r2SCAN+D3(BJ) predicts that α-CF4 in C2/c (at 2 GPa) (remark: doubtful) has a directionally averaged hole effective mass (harmonic mean) of 6.557 mₑ.
r2SCAN+D3(BJ) gives triclinic C10H8Cl2CuI2N2 in P-1, no. 2 (+1.5% uniaxial strain parallel to [100]) a unit-cell parameter a of 4.097 Å, a unit cell dimension b of 8.342 Å, a lattice parameter c of 10.04 Å, a density of 2.678 g cm⁻³, a mean nearest-neighbour distance of 1.341 Å and a min. C–1NN distance of 1.081 Å. In experiments on C10H8Cl2CuI2N2 (P-1), a = 4.01, b = 8.489, c = 10.14 Å (single crystal, 120 K, single-crystal X-ray diffraction, on the paper's own axes).
r2SCAN+D3(BJ) predicts that orthorhombic C7H13Cl2N in P212121, no. 19 (pressure: 1 GPa) has a unit-cell parameter a of 7.805 Å, a lattice parameter c of 11.00 Å, a density of 1.529 g cm⁻³, a mean nearest-neighbour distance of 1.153 Å, a min. N–1NN distance of 1.059 Å and a longest N–neighbour distance in the first coordination sphere of 1.059 Å. In the lab, C7H13Cl2N (P212121) shows a = 8.312, b = 9.493, c = 11.608 Å (293 K, diffraction, on the paper's own axes).
DFT-PBEsol gives monoclinic Sr2GaP2O8F2 in P21/c, no. 14 (biaxially strained by -0.75% in the (001) plane) (remark: without LO-TO splitting) a top zone-centre optical mode of 1050 1/cm.
DFT-PBEsol predicts that monoclinic ordered CuSr0.5Ca0.5MgSiN3 in C2, no. 5 has an atomic volume of 12.0 Å3/atom.
r2SCAN0 gives Hf3Pt2NiSi3 in Imm2 a calculated smallest valence-to-conduction band gap at the same k-point of 2.129 eV.
PET-MAD-S 1.6 (machine-learned potential) gives alpha-MoB (pressure: 6 GPa) an atomic volume of 10.1 Å3/atom. In experiments on MoB (I41/amd) at ambient pressure, the volume is 10.23 Å³/atom (diffraction).
HSE06@PBE gives In3AlAs4 in Cm a calculated band gap of 0.76 eV.
SevenNet-l3i5 (machine-learned potential) gives tetragonal TiPdAu in I4mm, no. 107 a bulk elastic modulus of 153 GPa.
DFT-PBEsol gives Ag13In3 in Amm2 (+1% uniaxial strain along [100]) a density of states N(E) averaged over approximately E_F ± 0.4 eV of 0.293 states/eV per atom, a strain energy of 0.617 meV atom⁻¹ and a uniaxial stress (tension positive) of 0.647 GPa.
SevenNet-l3i5 (machine-learned potential) predicts that scheelite ScVO4 has an atomic volume of 10.8 Å3/atom. Experiment gives ScVO4 (I41/amd) a volume of 11.72 Å³/atom (diffraction).
PET-OMat-S (machine-learned potential) predicts that Mn4Hg2S5Se in P3m1 has a bulk elastic modulus of 55 GPa.
DFT-r2SCAN gives orthorhombic Cu2ZnGeSe4 in Pmn21, no. 31 a unit-cell parameter a of 7.846 Å, a unit cell dimension b of 6.834 Å, a lattice parameter c of 6.502 Å, a density of 5.535 g cm⁻³, a mean nearest-neighbour distance of 2.399 Å and a min. Cu–1NN distance of 2.393 Å. As measured, Cu2ZnGeSe4 (tetragonal) has a density of 5.52 g/cm³ (calculated from X-ray cell).
rMS-RPBEl gives monoclinic ordered Mg0.5Zn0.5Te0.25S0.75 in Cm, no. 8 (remark: doubtful) a directionally averaged hole effective mass (harmonic mean) of 0.441 mₑ.
DFT-PBEsol gives rocksalt NaF in Fm-3m, no. 225 (biaxially strained by -1.6% in the (001) plane) a density of 2.885 g cm⁻³, a mean nearest-neighbour distance of 2.277 Å, a min. F–1NN distance of 2.277 Å, a longest F–neighbour distance in the first coordination sphere of 2.330 Å and a relative change in the (001) interplanar spacing of 0.694 %. In the lab, unstrained NaF (cubic, Fm-3m) shows a density of 2.79 g/cm³ (single crystal, 298 K).
r2SCAN+SOC gives triclinic Cu3AgPb2Te6 in P1, no. 1 (+3% uniaxial strain parallel to [001]) a density of states N(E) averaged over approximately E_F ± 0.4 eV of 0.489 states/eV per atom.
DSH predicts that orthorhombic SeO2 in Pmc21, no. 26 (biaxially strained by +2% in the (010) plane) has an E_onset (α = 10 μm⁻¹) of 6.909 eV, a reflectance at 589 nm of 9.574 %, a real refractive index (589 nm) of 1.896, an extinction coefficient at 589 nm of 0.000, a real refractive index (193 nm) of 2.447 and an extinction coefficient at 193 nm of 0.000. Measurements on unstrained SeO2 (P42/mbc) find a refractive index of 1.76 (at 589 nm).
DFT-r2SCAN predicts that IrPtAg3Al5 in P4mm has a density of 9.090 g cm⁻³, a mean nearest-neighbour distance of 2.730 Å, a unit-cell parameter a of 2.885 Å, a lattice parameter c of 18.56 Å and a mean distance between the silver site and the 14 closest atoms of 3.003 Å.
optB86b-vdW predicts that orthorhombic PtNi7B4 in Cmm2, no. 35 has a density of states N(E) averaged over approximately E_F ± 0.4 eV of 0.637 states/eV per atom.
DFT-r2SCAN predicts that rhombohedral ZnGa2SnO6 in R3, no. 146 ([11-20] axis strained by +3%, remaining dimensions unchanged) has a calculated band gap of 2.24 eV.
GAM predicts that triclinic ordered CdSiP0.5As1.5 in P1, no. 1 (P1 ordering, 58% unlike pairs) (remark: doubtful: it includes the strain energy of another functional's geometry) has a formation energy per atom of 0.08 eV/atom.
DFT-PBEsol gives Ru2Ni3Ag3 in Pmm2 a density of states N(E) averaged over approximately E_F ± 0.2 eV of 1.080 states/eV per atom, a spin polarisation of the electronic states near the Fermi level of -35.37 % and a maximum site-projected spin moment of 1.459 Bohr magnetons.
evGW0@r2SCAN gives monoclinic ordered KTa0.5Nb0.5O3 in Cm, no. 8 a calculated smallest valence-to-conduction band gap at the same k-point of 3.998 eV.
DFT-PBEsol predicts that orthorhombic CoPtNi2Si4 in Pmm2, no. 25 (remark: doubtful: the average over energy may be far from the value at the Fermi level itself, and can even change the other way) has a density of states N(E) averaged over approximately E_F ± 0.2 eV of 0.223 states/eV per atom.
HSEsol predicts that tetragonal FeNi5 in P4/mmm, no. 123 (biaxially strained by +2% in the (001) plane) has a magnetic moment of 1.14 μB/atom.
DFT-PBEsol gives tetragonal MnFe4Co4Ni in P4mm, no. 99 a formation energy per atom of 0.04 eV/atom.
DFT-PBEsol predicts that monoclinic CoNiAgSb4 in C2/m, no. 12 (biaxially strained by +1% in the (010) plane) has a density of states N(E) averaged over approximately E_F ± 0.4 eV of 0.544 states/eV per atom, a strain energy of 1.208 meV atom⁻¹ and an average in-plane normal stress (+ tensile, − compressive) of 0.954 GPa.
PET-OMat-S (machine-learned potential) gives monoclinic BaV2O5 in C2/m, no. 12 an atomic volume of 12.8 Å3/atom.
DFT-r2SCAN predicts that tetragonal V5RhIn2 in P-4m2, no. 115 has a density of states N(E) averaged over approximately E_F ± 0.2 eV of 0.624 states/eV per atom.
DFT-r2SCAN gives monoclinic K6H4ClF in C2/m, no. 12 an atomic volume of 23.5 Å3/atom.
DFT-HSE06 predicts that triclinic Mg2Zn3Se2O3 in P1, no. 1 (cell parameters taken from Mg2Zn3S2O3) has a calculated band gap of 2.41 eV.
DFT-r2SCAN gives hexagonal MnMoF6 in P63/mmc, no. 194 an atomic volume of 13.6 Å3/atom.